DFT results

r2SCAN, against HSE06's band edges gives Si-site Ga in LTA-type zeolite SiO2 an acceptor ionisation energy (EA − EV) of 3.20 eV, a distance of the deepest charge transition level from the closer band edge of 3.20 eV, a defect PL peak position of 2.51 eV and a classical capture barrier height in the configuration coordinate diagram of 0.94 eV. r2SCAN predicts that PtGa (space group P63/mmc, No. 194) has a magnetic moment per atom of 0.00 Bohr magnetons per atom. r2SCAN predicts that Hf44TiB90 (space group Cmmm, No. 65) has a formation energy from the elements of -1.07 eV atom⁻¹. r2SCAN predicts that the (001) surface of Mg16Hf7NbO32 (space group C2/m) has a surface energy per unit area of 0.82 J/m². r2SCAN predicts that ZnSn2O5 (space group Cmcm) has a magnetic moment per atom of 0.00 Bohr magnetons per atom. r2SCAN+D4 predicts that a (101)-oriented surface of Nd3GaC3 (space group Pmma, No. 51) (remark: perhaps lowered by a distortion) has a surface energy per unit area of 1.15 J/m². r2SCANh predicts that Zn4Ti5SiO16 (space group Cm, No. 8) has a volume per atom of 10.5 A^3/atom. r2SCAN+rVV10 gives CaMnSe2 (space group R-3m, No. 166) a volume per atom of 22.7 A^3/atom. r2SCAN+rVV10 gives DyBiSe3 (space group Pnma, No. 62) a bulk modulus B0 of 52 GPa. vdW-DF-cx predicts that 1T-TiSe2 (space group P-3m1, No. 164) has a volume per atom of 20.9 A^3/atom. Measurements on it find a volume of 21.60 Å³/atom (diffraction). r2SCAN gives Co6GeB2 (space group Immm, No. 71) a formation energy from the elements of -0.09 eV atom⁻¹. r2SCAN+U, scaled to measurement gives BaCa(CO3)2 (space group P321) a r²SCAN+U emission energy Eem of Mn²⁺ of 2.03 eV. the study of adsorption in HSE06+D4 (starting from r2SCAN's structures) gives a (102)-oriented surface of Ga2SiS (space group I-42d, No. 122) (slab: large) a ΔE_ads of H (HSE06-D4) of -0.26 eV. HSE06 gives anatase TiO2 a computed direct band gap of 4.03 eV, a density of 3.91 g/cm3 and an energy relative to competing phases of -160 meV/atom. As measured, it has a smallest direct gap of 3.5 eV (anatase) and a density of 3.84 g/cm³ (anatase, specific gravity). r2SCAN predicts that ScCoGe (space group Pnma, No. 62) has a largest local moment of 1.00 μ_B, a magnetisation μ0M of 0.00 T, an absolute DOS spin polarization at EF of 0.00 % and an energetic preference for ferromagnetism over the lowest-lying alternative ordering of -41 meV per magnetic atom. r2SCAN+U+rVV10 predicts that inverse spinel NiFe2O4 (space group Imma) has a volume per atom of 10.3 A^3/atom. HSE06, as a correction to r2SCAN+rVV10 predicts that a (010)-oriented surface of CdAlAsSe (space group Pca21, No. 29) (against: water) has an IP_HSE06 of 5.64 eV and an electron affinity (EA) from the HSE06 hybrid functional of 3.38 eV. HSE06 predicts that NdAlGe (space group I41md, No. 109) (remark: 4f levels left out) has a computed band gap of 0.00 eV. r2SCAN gives Ba3Y4O9 (space group R32, No. 155) an elongation of the equilibrium crystal shape of 1.05, a degree of flatness of the equilibrium particle shape of 1, a relative area of the most exposed facet family in the Wulff construction of 49 %, a weighted surface energy of the Wulff shape of 0.95 J/m², a 5 nm particle formation energy of -3.326 eV atom⁻¹ and an ECS sphericity of 0.92. r2SCAN+rVV10 predicts that CeAsS (space group Pnma, No. 62) has a density of 6.05 g/cm3, an energy relative to competing phases of -111 meV/atom, a cohesive energy Ec of 5.33 eV atom⁻¹ and a DOS at EF of 0.40 per eV per atom. r2SCAN+rVV10 gives Ag16Sn7IrTe16Se8 (space group Pm, No. 6) a formation energy from the elements of -0.12 eV atom⁻¹. r2SCAN+rVV10 gives a neutral Te vacancy in BiRhTe (space group P213, No. 198) a net magnetic moment of the vacancy supercell relative to the pristine supercell of 0.00 μ_B. r2SCAN+rVV10 gives ThSc3As4 (space group Cmmm) a volume per atom of 22.2 A^3/atom. r2SCAN predicts that SrZnO2 (space group Pnma, No. 62) has a volume per atom of 13.8 A^3/atom. In the lab, it shows a volume of 13.90 Å³/atom (diffraction).